Computed values

compound	symmetry	system	experimental value	theory	remark	result
rhombohedral Al1 Ga2 In1 O6	R3	-	-	DFT (PBEsol)	-	calculated density 6.168 g cm⁻³; average nearest-neighbor distance 1.937 Å; cell parameter a 5.078 Å; lattice constant c 13.64 Å; average In-site bond length (6 nearest neighbors) 2.174 Å
trigonal B1 Li1 Se2	P3m1	under biaxial strain of +1.5% in the (0001) plane	-	MACE-MPA-0 (machine-learned potential)	-	lowest optical phonon frequency at Γ (imaginary shown as negative) 78.11 cm^-1
Rb3NbTe4	I-42m	-	-	DFT (PBEsol)	-	ΔE_f -0.60 eV per atom
Ti6VSiC4	P-6m2	-	-	PET-OMat-S (machine-learned potential)	-	ΔE_f -0.70 eV per atom
hexagonal As1 Cl1 Mn2	P6̄m2	-	-	DFT (PBE)	-	hole effective mass (harmonic mean over directions) 0.835 m_e; largest on-site spin moment 3.857 μ_B
trigonal Mg1 O2 Zn1	P3m1	-	-	DFT (PBE)	-	volume per atom 12.3 Å³/atom
monoclinic Ga1 In3 Se3 Te1	Cm	-1% [001] uniaxial strain	-	DFT (LDA)	-	volume per atom 28.6 Å³/atom
cubic Ni4 Si3 Sn1 V4	P4̄3m	-1.6% [111] uniaxial strain	-	DFT (PBE)	-	DOS within ~0.4 eV of E_F 0.921 states/eV per atom; spin polarisation near the Fermi level 72.77 %; largest on-site spin moment 1.194 μ_B; ΔE vs. the undeformed cell 2.374 meV/atom; uniaxial stress σ (positive in tension) -3.189 GPa
tetragonal Ba1 Ge1 Ti1	P4/nmm	under biaxial strain of +0.8% in the (001) plane	-	DFT (PBE)	-	volume per atom 32.6 Å³/atom
ZrTiN2	R-3m	-	-	rSCAN	-	DOS within ~0.2 eV of E_F 0.393 states/eV per atom; average Fermi velocity 6.744 10⁵ m/s
trigonal Hf2 S6 Ti1	P3̄m1	under biaxial strain of -0.8% in the (0001) plane	-	PBE+D3(BJ)	-	cell parameter a 3.502 Å; lattice constant c 17.07 Å; calculated density 5.471 g cm⁻³; average nearest-neighbor distance 2.491 Å; d_min(Ti–first shell) 2.442 Å; longest Ti–X distance (X = first-shell neighbor) 2.442 Å
monoclinic Al2 Ga3 In1 Sb6	Cm	-1.6% [010] uniaxial strain	-	PET-MAD-S 1.6 (machine-learned potential)	-	volume per atom 29.9 Å³/atom
tetragonal Fe1 Ni1 O2	P4/mmm	-	-	MACE-MPA-0 (machine-learned potential)	-	incompressibility 197 GPa
tetragonal yttrium nickel borocarbide	I4/mmm	-3% [001] uniaxial strain	-	MACE-MPA-0 (machine-learned potential)	-	ΔE vs. the undeformed cell 6.461 meV/atom; uniaxial stress σ (positive in tension) -6.257 GPa
tetragonal Ba1 Hf2 O6 Sr1	P4/mmm	-1.2% [001] uniaxial strain	-	DFT (PBEsol)	-	cell parameter a 4.134 Å; lattice constant c 8.150 Å; calculated density 8.081 g cm⁻³; average nearest-neighbor distance 2.216 Å; d_min(Hf–first shell) 2.013 Å; longest Hf–X distance (X = first-shell neighbor) 2.067 Å
tetragonal Al2 La1 Lu1 O6	P4/mmm	-	-	SevenNet-l3i5 (machine-learned potential)	-	incompressibility 200 GPa
rhombohedral La2 N1 P1	R3̄m	under biaxial strain of -4.5% in the (0001) plane	-	DFT (r2SCAN)	-	DOS within ~0.2 eV of E_F 0.161 states/eV per atom; average Fermi velocity 3.669 10⁵ m/s
zinc-blende mercuric selenide	F4̄3m	under biaxial strain of -2.4% in the (111) plane	unstrained HgSe (F-43m): volume = 28.15 Å³/atom (diffraction)	Stillinger-Weber (force field)	-	volume per atom 27.4 Å³/atom
tetragonal Ba1 Cr1 O5 Sr2	I4/mcm	-	-	DFT (r2SCAN)	-	largest on-site spin moment 1.800 μ_B
LaYPt4Ga4	P4mm	+1% biaxial strain in the (001) plane	-	DFT (PBEsol)	-	cell parameter a 4.197 Å; lattice constant c 10.54 Å; calculated density 11.51 g cm⁻³; average nearest-neighbor distance 2.624 Å; d_min(Ga–first shell) 2.407 Å; longest Ga–X distance (X = first-shell neighbor) 2.549 Å
orthorhombic Cu1 In1 S1	Pma2	-	-	optB88-vdW	doubtful: it includes the strain energy of another functional's geometry	ΔE_f -0.21 eV per atom
tetragonal Co2 H4 Zr1	I4₁/a	-	-	MACE-MPA-0 (machine-learned potential)	-	ΔE_f -0.27 eV per atom
rhombohedral Al1 Ga1 O3	R3c	-	-	DFT (r2SCAN)	without LO-TO splitting	maximum zone-center phonon frequency (no LO-TO splitting) 729 cm^-1
triclinic As1 Nb4 P3	P1	-	-	PET-MAD-S 1.6 (machine-learned potential)	-	arithmetic mean of the Voigt and Reuss shear moduli 96.55 GPa; aggregate Young's modulus Y (VRH) 242.7 GPa; highest Gamma-point phonon wavenumber of the calculated cell 384.3 cm^-1; relative energy E_rel (reference: C2 ordering) -3.537 meV/atom